Simulation summary

r²SCAN, of the electrons alone predicts that mercurous bromide (HgBr) (space group I4/mmm) has an index of refraction (n) of 2.412 and a birefringence of 0.742. Measurements on HgBr (I4/mmm) find a refractive index of 2.98 (β, tetragonal, along c).
r²SCAN+rVV10 gives Zn(OH)2 (space group P21) a ΔH_f of -1.28 eV per atom. Experiment gives Zn(OH)2 (beta) a formation enthalpy of -641.91 kJ/mol (298 K).
r2SCAN gives epsilon carbide (Fe₃C) a V/N of 10.2 Å³ per atom. As measured, Fe3C (Pnma) has a volume of 9.69 Å³/atom (280 K, diffraction).
HSE06 predicts that silver(II) oxide (AgO) (space group P4₂/mmc) has a V/N of 14.6 Å³ per atom. Experimentally, AgO (C2/c) has a volume of 13.31 Å³/atom (diffraction).